Cu2ScAlO4 (space group C2/m) by MACE-MPA-0 (machine-learned potential) => bulk modulus 149 GPa
platinum silicide (space group Pm-3m, cubic), keeping the CoSi lattice by RPBE => bulk modulus 644 GPa
InAuSb2 (space group R3m, rhombohedral) by PET-OMat-S (machine-learned potential) => bulk modulus 43 GPa
tellurium (space group Pm-3m, cubic) by DFT-PBE => bulk modulus 50 GPa [lab value: Te (P3221): bulk modulus = 19 GPa]
TiNiAl2 (space group Fm-3m, cubic) by DFT-PBEsol (remark: doubtful) => bulk modulus 132 GPa
CdHgSe2 (space group P-4m2, tetragonal) by DFT (LDA) => bulk modulus 58 GPa
LaLuCO (space group R3m, rhombohedral) by SevenNet-0 (machine-learned potential) => bulk modulus 112 GPa
TaWRh6 (space group P4/mmm) by PET-OMat-S (machine-learned potential) => bulk modulus 261 GPa
LaIn3 (space group Pm-3m, cubic) by DFT-PBE => bulk modulus 49 GPa
B1 aluminum arsenide by PET-OMat-S (machine-learned potential) => bulk modulus 73 GPa [lab value: AlAs (zincblende, F-43m): bulk modulus = 74 GPa]
potassium bromide (space group Fm-3m, cubic), keeping the KI lattice by DFT-PBE => bulk modulus 4 GPa [lab value: unstrained KBr (NaCl structure, Fm-3m): bulk modulus = 14.64 GPa (ultrasonic)]
hafnium diselenide (space group I-42d, tetragonal) by DFT-PBE => bulk modulus 7 GPa
L12 AuAg3 by PET-OMAD-S (machine-learned potential) => bulk modulus 123 GPa
Rb4Br3Cl (space group Im-3m, cubic) by MACE-MPA-0 (machine-learned potential) => bulk modulus 17 GPa
MnNiCo6 (space group P4/mmm, tetragonal) by MACE-MPA-0 (machine-learned potential) => bulk modulus 165 GPa
LaGe2TaO8 (space group I-4m2, tetragonal) by SevenNet-l3i5 (machine-learned potential) => bulk modulus 162 GPa